Simulation summary

* Nb$_{4}$CuIn (I422): SCAN+rVV10 mean atomic volume 17.6 Å3/atom
* VNi2Ag (P4/mmm): HSE06 hybrid DFT DOS within ~0.2 eV of E$_{F}$ 0.575 states/eV per atom
* MgBi$_{2}$O$_{6}$ (P4$_{2}$/mnm), +1% (001) biaxial strain, out-of-plane dimension fixed: HSE06 hybrid DFT theoretical E$_{g}$ (direct) 1.108 eV, E$_{strain}$ 2.286 meV per atom, mean in-plane stress (negative in compression) 2.853 GPa [observed: unstrained MgBi2O6 (P42/mnm): band gap = 1.8 eV (powder, optical band gap)]
* RuPtGaAl (F$\bar{4}$3m): N12 (remark: without LO-TO splitting) highest optical phonon frequency at Γ 274 1/cm